formula  space group  case  measured  functional  remark  result
monoclinic Ga₂AlSb₃  Cm, No. 8  Te at the Sb position (TeSb) (site 3 of 6), Te doping level: 16.7%  -  r²SCAN  -  lattice constant a 22.54 Å; lattice constant b 4.435 Å; lattice constant c 7.546 Å; mean distance from the doped site to its 4 nearest neighbours 2.765 Å; change in volume per atom 2.414 %
lautite (CuAsS)  Pnma, No. 62  -  a = 11.347, b = 3.753, c = 5.453 Å (298 K, diffraction, on the paper's own axes); CuAsS (lautite, Pna21): density = 4.9 g/cm³ (measured)  GGA-PBE  -  lattice constant a 11.44 Å; lattice constant b 3.828 Å; lattice constant c 5.468 Å; density 4.730 g/cm³; mean distance to the nearest neighbour 2.300 Å; shortest distance between two atoms 2.296 Å
orthorhombic Cs₂O  Pnnm, No. 58  -  Cs2O (anti-CdCl2 type, R-3m): density = 4.6 g/cm³ (powder, directly observed, not X-ray density)  GGA-PBEsol  -  lattice constant a 6.379 Å; lattice constant b 7.063 Å; lattice constant c 4.202 Å; density 4.943 g/cm³; mean distance to the nearest neighbour 2.778 Å; shortest distance between two atoms 2.778 Å
3R-CaSi₂  -  -  a = 3.825, c = 15.882 Å (3-layer polytype, powder X-ray diffraction); CaSi2 (C12, R-3m): density = 2.5 g/cm³  r²SCAN  -  lattice constant a 3.837 Å; lattice constant c 15.84 Å; density 2.373 g/cm³; mean distance to the nearest neighbour 2.641 Å; mean distance from Si to its 3 nearest neighbours 2.413 Å
Ge3Si3N8  P-6  -  -  GGA-PBEsol  -  lattice constant a 7.864 Å; lattice constant c 3.006 Å; density 4.271 g/cm³; mean distance to the nearest neighbour 1.772 Å; mean distance from Si to its 4 nearest neighbours 1.751 Å
trigonal PtTe₂  P3̄m1, No. 164  -  a = 4.026, c = 5.223 Å (trigonal 1T, single crystal, single-crystal X-ray diffraction)  r2SCAN+D3(BJ)  -  lattice constant a 4.038 Å; lattice constant c 5.289 Å
monoclinic Rb₄Pd₃Ni₃S₈  C2, No. 5  -  -  r²SCAN  -  lattice constant a 5.878 Å; lattice constant b 27.28 Å; lattice constant c 6.035 Å
monoclinic AlInGa₂Sb₄  Pm, No. 6  Te at the Sb position (TeSb) (next to 2 Al, 1 Ga and 1 In), Te doping level: 12.5%  -  GGA-PBE  -  lattice constant a 6.369 Å; lattice constant b 4.492 Å; lattice constant c 9.054 Å; mean distance from the doped site to its 4 nearest neighbours 2.854 Å; change in volume per atom 2.361 %
rhombohedral Al₄HfZrC₅  R3m, No. 160  -  -  GGA-PBE  -  lattice constant a 3.341 Å; lattice constant c 41.05 Å
tetragonal MgSn₃O₄  I4mm, No. 107  -  -  PBE+D3(BJ)  -  lattice constant a 5.423 Å; lattice constant c 9.193 Å; density 5.460 g/cm³; mean distance to the nearest neighbour 2.087 Å; mean spacing of the layers 4.596 Å
tetragonal RbBi₂  I4₁/amd, No. 141  -  -  GGA-PBEsol  -  lattice constant a 6.668 Å; lattice constant c 9.708 Å; density 7.747 g/cm³; mean distance to the nearest neighbour 3.529 Å; mean distance from Rb to its 16 nearest neighbours 3.992 Å
hexagonal Sn₃Ge₃N₈  P6̄, No. 174  S at the N position (SN) (next to 1 Ge and 2 Sn), 1 of 16 replaced  -  r²SCAN  -  lattice constant a 8.431 Å; lattice constant c 3.302 Å; mean distance from the doped site to its 3 nearest neighbours 2.446 Å; change in volume per atom 3.227 %
orthorhombic IrCo₂Ag  Pmmm, No. 47  -  -  GGA-PBEsol  -  lattice constant a 2.646 Å; lattice constant b 3.624 Å; lattice constant c 5.459 Å; density 13.26 g/cm³; mean distance to the nearest neighbour 2.504 Å; shortest distance between two atoms 2.411 Å
perovskite KNiF₃  -  -  a = 4.002 Å (perovskite, 78 K, cubic or pseudocubic cell)  GGA-PBEsol  doubtful: a missing or small moment may come from starting with too little spin, or none  lattice constant a 3.953 Å
monoclinic Zn₃SeTe₂  Cm, No. 8  -  -  GGA-PBEsol  -  lattice constant a 15.55 Å; lattice constant b 4.189 Å; lattice constant c 9.980 Å; β of the conventional cell 105.8 °
orthorhombic PbCaTi₂O₆  Pmm2, No. 25  F at the O position (FO) (site 2 of 4), F doping level: 16.7%  -  GGA-PBEsol  -  lattice constant a 3.991 Å; lattice constant b 7.864 Å; lattice constant c 3.904 Å; mean distance from the doped site to its 2 nearest neighbours 1.997 Å
fluorite-type LuH₂  -  -  a = 5.033 Å (cubic fluorite-type, powder), density = 9.22 g/cm³ (fluorite)  GGA-PBEsol  -  lattice constant a 4.956 Å; density 9.655 g/cm³; mean distance to the nearest neighbour 2.146 Å; shortest distance between two atoms 2.146 Å
tetragonal ThPd₂Si₂  I4/mmm, No. 139  Li at the Pd position (LiPd), 1 of 10 replaced  -  r²SCAN  -  lattice constant a 4.199 Å; lattice constant c 10.10 Å; mean distance from the doped site to its 4 nearest neighbours 2.518 Å; change in volume per atom -0.139 %
Ge3N4  P31c  -  a = 8.202, c = 5.941 Å (α)  GGA-PBEsol  -  lattice constant a 8.224 Å; lattice constant c 5.947 Å
Sn  -  (111) thin film, with a thickness of about 8 Å  -  GGA-PBEsol  -  lattice constant a 3.343 Å; mean distance to the nearest neighbour 3.156 Å; height between the outermost atoms 4.993 Å
β-Ga2O3  C2/m  F substituting for O (site 1 of 3), 1 in 18  -  GGA-PBE  -  lattice constant a 12.70 Å; lattice constant b 3.092 Å; lattice constant c 5.913 Å; mean distance from the doped site to its 3 nearest neighbours 2.099 Å; change in volume per atom 2.968 %
rhombohedral Sc₂InAlO₆  R3, No. 146  -  -  GGA-PBE  -  lattice constant a 5.286 Å; lattice constant c 14.16 Å
monoclinic Na₂AgIn₃S₆  C2/m, No. 12  -  -  GGA-PBEsol  -  lattice constant a 6.548 Å; lattice constant b 11.33 Å; lattice constant c 6.848 Å
rhombohedral Ge₃Si  R3m, No. 160  -  -  GGA-PBEsol  -  lattice constant a 3.973 Å; lattice constant c 19.46 Å